r2SCAN with the coupling to phonons predicts that Sc2GeSe in R-3m has a r2SCAN electronic specific heat coefficient γ, including any spin-orbit correction of 1.57 mJ/(mol K²).
PBEsol gives Ag7Sn in P-6m2 (wavelength: 633, thickness: 10) a color coordinate b* of 5, a chroma of 6, a solar absorptivity of a planar surface of 20 %, a light transmittance τv of a layer of thickness 10 nm under daylight illumination of 32 %, a photon-energy span of the hyperbolic band of 0.00 eV and a reflectance contrast between polarisations at 633 nm of 3 points.
r2SCAN gives LiAg3O4 in P-43n a mass density of 6.78 g/cm3, a decomposition energy (negative if stable) of 7 meV/atom, a cohesion energy of 3.21 eV/atom and a DOS(EF) of 0.48 per eV per atom.
r2SCAN+rVV10 predicts that Rh4In3Ga in Im-3m has a V/N of 15.6 Å³ per atom.
r2SCAN+rVV10 predicts that zinc-blende CdSe in F-43m has a V/N of 28.4 Å³ per atom. As measured, CdSe (P63mc) has a volume of 28.05 Å³/atom (diffraction).
r2SCAN+rVV10 gives Ba3Al2Sn2 in Immm a net magnetic moment μ of 0.00 μB per atom.
r2SCAN predicts that ullmannite-type PdSbS has a mass density of 7.10 g/cm3, a decomposition energy (negative if stable) of -46 meV/atom, a cohesion energy of 3.65 eV/atom and a DOS(EF) of 0.35 per eV per atom.
HSE06 predicts that high-pressure orthorhombic FeP4 has a theoretical Eg^dir of 2.18 eV. In the lab, FeP4 (monoclinic, P21/c) shows a band gap of 0.32 eV (300 K, thermal gap, twice the resistivity activation energy, resistivity vs temperature).
r2SCAN gives B2AsP in I-42d a r2SCAN Boltzmann-transport lattice thermal conductivity κl along the best-conducting direction at 300 K of 263.23 W/m·K.
Boltzmann equation in r2SCAN+rVV10 predicts that HgZnS2 in P-4m2 has a r2SCAN BTE coherent share of κ_lat at 300 K of 4.83 %, a κL,max/κL,min at 300 K (r2SCAN, BTE) of 2.42, a lattice contribution to the thermal conductivity along the least conducting axis at 300 K, calculated by solving the BTE with the r²SCAN functional of 1.14 W/m·K, a r2SCAN BTE mode-averaged phonon linewidth normalized by frequency at 300 K of 3.55 % and a mean phonon thermal conductivity κph at 300 K calculated using r2SCAN with van der Waals corrections of 2.22 W/m·K.
r2SCAN gives ZrCu4Ag in F-43m an enthalpy of formation of -0.16 eV/atom.
r2SCAN+rVV10 predicts that Ca2TeSe in R3m has a r2SCAN Boltzmann-transport lattice thermal conductivity κl along the best-conducting direction at 300 K of 2.77 W/m·K.
r2SCAN+rVV10 gives As2Se2S in C2/m a r2SCAN phonon thermal conductivity in the a direction at 300 K from Boltzmann transport theory of 0.62 W/m·K, a κ_lat,b (300 K, BTE, r2SCAN) of 2.76 W/m·K, a c-axis phonon thermal conductivity κph at T = 300 K (Boltzmann transport equation, r²SCAN meta-GGA) of 0.80 W/m·K, a mean free path above which phonons carry half of the heat at 300 K (Boltzmann transport, r²SCAN) of 8.1 nm, an average LTC at 300 K excluding isotope scattering, from r2SCAN Boltzmann transport calculations of 1.39 W/m·K and a Γ_4ph/Γ_total of heat-carrying phonons at 300 K (r2SCAN, BTE) of 17.8 %.
r2SCAN predicts that FeCo3 in Pm-3m has a G-modulus of 68 GPa and an elastic modulus (E) of 183 GPa.
r2SCAN gives the (110) Sr3Nb2O7 surface in I4/mmm a surface energy per unit area of 1.18 J/m².
Boltzmann equation in r2SCAN+rVV10, with Mg's mass set to 72 gives Mg2TeSe in R3m (temperature: 300, mass of: Mg, mass: 72.0) a r2SCAN Boltzmann-transport lattice thermal conductivity κ_lat at 300 K, averaged over x, y and z, with the mass of one element artificially changed of 8.59 W/m·K, a phonon thermal conductivity κph in the highest-κ direction at 300 K, from the Boltzmann equation with r2SCAN and a modified mass for one element of 9.13 W/m·K, a lattice thermal conductivity along the least conductive direction at 300 K (BTE, r2SCAN, one element's atomic mass modified) of 7.53 W/m·K, a lattice thermal conductivity anisotropy κ_max/κ_min at 300 K with one element's mass changed (BTE, r2SCAN) of 1.21, an orientationally averaged lattice thermal conductivity κl at 300 K with monoisotopic elements and mass substitution on one species (Peierls–Boltzmann equation, r2SCAN) of 8.97 W/m·K and a mean fractional linewidth ⟨Γ/ω⟩ at T = 300 K from the phonon BTE (r2SCAN, one element assigned a different mass) of 0.99 %.
vdW-DF-cx predicts that Rb2S in Pnma has an enthalpy of formation of -1.09 eV/atom. In the lab, Rb2S (Fm-3m) shows a formation enthalpy of -83.2 kcal/mol (298 K).
PBEsol gives Nb5Ga3 in I4/mcm a compression modulus of 180 GPa.
Boltzmann equation in the hybrid HSE06 gives InV3O8 in P1 (remark: without scattering by spins) a κL,max/κL,min (HSE06, 300 K) of 1.58, a κL along the lowest-κL direction (HSE06, 300 K) of 2.72 W/m·K and an average κL at 300 K (HSE06, BTE) of 3.60 W/m·K.
r2SCAN, for the best-conducting or the mean polarisation predicts that Heusler ScCo2Sn (remark: above a zero of ε1 at 1.52 eV that is too damped to count) has an energy of the first plasmon for the polarisation of highest conductivity or averaged over polarisations of 14.91 eV.
r2SCAN with independent particles and HSE06's gap, at 589 nm predicts that BaYCuS3 in Cmcm (gap: HSE06, wavelength: 589, thickness: 500) has an index of refraction at λ = 589 nm (if hν is below the direct bandgap) of 2.537 and a birefringence at 589 nm (if below the direct band gap) of 0.085.
r2SCAN gives Ti6Zn5In in P4/mmm a mass density of 6.37 g/cm3, a decomposition energy (negative if stable) of 54 meV/atom, a cohesion energy of 3.37 eV/atom and a DOS(EF) of 0.45 per eV per atom.
r2SCAN+rVV10 predicts that Ca2CuZn2P3 in P63/mmc has a V/N of 18.5 Å³ per atom. As measured, Ca2CuZn2P3 (P63/mmc) has a volume of 19.04 Å³/atom (diffraction).
r2SCAN with independent particles and HSE06's gap predicts that Zn2Te3O8 in C2/c (gap: HSE06, wavelength: 589, thickness: 500) has a spread of the absorption onset energy E_onset between polarisations of 0.05 eV, a linear absorption coefficient at a wavelength of 589 nm of 0.00 per μm, a theoretical maximum solar cell efficiency for a film 500 nm thick of 0.0 %, an ion-clamped dielectric constant within the independent-particle approximation (IPA) of 4.05 and an Abbe number (νd) of 26.8.